Computed values

Ir2Si [R-3m, no. 166], (10-11) slab | r2SCAN | surface energy: 1.31 J m-2
NiAs-type magnesium telluride | r2SCAN | mass density: 4.79 g/cm^3 | E_coh: 2.99 eV/atom [measured: MgTe (phase not stated): cohesive energy 132 kcal/mol (four-coordinate structure); MgTe (wurtzite, P63mc): density 3.85 g/cm³]
Zn2Au2Ag3 [R-3m, no. 166], (10-17) slab | r2SCAN | surface energy: 0.83 J m-2
BaNi5Ga3 [P4/mbm] | r2SCAN | formation energy: -0.31 eV/atom
LiHgGaGeP4 [I-4] | r²SCAN+rVV10 | mass density: 4.18 g/cm^3 | energy relative to competing phases: 115 meV atom⁻¹ | E_coh: 3.15 eV/atom
Ir3PtSn4 [P63/mmc] | r2SCAN | mass density: 13.17 g/cm^3 | energy relative to competing phases: -1 meV atom⁻¹ | E_coh: 5.36 eV/atom | density of states at the Fermi energy: 0.40 per eV per atom
Ag3Ge5As4P2 [I-42m] | r2SCAN | volume per atom: 21.3 Å3/atom
In16PtSb15 [I-4m2, no. 119], (100) slab | r2SCAN (remark: on the PtIn8Sb7 side of (100), next to Pt) | Ea(CH4(g) dissociative adsorption, r2SCAN): 0.59 eV | dissociation barrier of adsorbed CH4 (r2SCAN): 0.74 eV | TS energy for CH4 bond scission calculated with the r2SCAN meta-GGA: 0.59 eV | r2SCAN final-state (FS) energy of CH4 split into neighbouring adsorbates: 0.26 eV
TaNaSe2 [P63/mmc, no. 194] | r2SCAN | formation energy: -1.08 eV/atom
Hf4Lu2BaS12 [P-3, no. 147] | r²SCAN+rVV10 | magnetic moment: 0.00 μB/atom
Bi4Ge2Te5 [R-3m, no. 166] | r²SCAN+D4 | formation energy: -0.12 eV/atom
Rb2TeO2F4 [I4/mmm, no. 139] | r²SCAN+rVV10 | G-modulus: 8 GPa | modulus of elasticity in tension: 21 GPa
Ba3Fe2TiO8 [P4/mmm] | r²SCAN+U | magnetic moment: 0.00 μB/atom
VLi2F6 [P2/m, no. 10] | r2SCAN (remark: the magnetic order is undecided) | magnetic moment: 0.11 μB/atom
Ga3CoNb6 [Amm2, no. 38] | r2SCAN | average energy of a set of vacancies: 2.35 eV
ordered Ga0.2Al0.8As [Cmc21, no. 36] | r²SCAN+rVV10 | mass density: 4.04 g/cm^3 | energy relative to competing phases: 6 meV atom⁻¹ | E_coh: 3.90 eV/atom
MnAs (manganese arsenide) [F-43m, no. 216] | r2SCAN | largest local moment: 3.93 Bohr magnetons | magnetization: 1.00 T | abs((N_↑ − N_↓)/(N_↑ + N_↓)) at EF: 100 % | magnetic energy difference ΔE = E_other − EFM (lowest-energy other order): 65 meV per magnetic atom [measured: MnAs (P63/mmc): ordered moment 3.3 μB (for Mn, at 4 K, by neutron diffraction); MnAs (hexagonal, P63/mmc): saturation magnetisation 0.842 T]
AlSc4Y7N12 [Cm, no. 8] | r²SCANh | volume per atom: 13.2 Å3/atom
Sr5CuO9 [P2/m, no. 10], (100) slab | r²SCAN+U+rVV10 | surface energy: 1.32 J m-2
Ta3S4 [P63/m, no. 176], (10-10) slab, slab: large | the study of adsorption in BEEF-vdW (on RPBE's structures) | standard deviation of the hydrogen adsorption energy over the BEEF-vdW ensemble: 0.10 eV
Al23GdGeSi5O48 [Pm, no. 6] | r2SCAN | G-modulus: 110 GPa | modulus of elasticity in tension: 279 GPa
HgSb2O6 [P-31m, no. 162] | an optimally tuned hybrid (PBE-based) | tuned short-range exact-exchange admixture: 24.1 % | spread of the WF selected for tuning: 0.88 Å²
ordered Y2Te0.5S2.5 [C2, no. 5] | r²SCAN+rVV10 | theoretical band gap: 2.20 eV
RaFrSiPN4 [Cmc21, no. 36] | HSE06 | theoretical band gap: 3.40 eV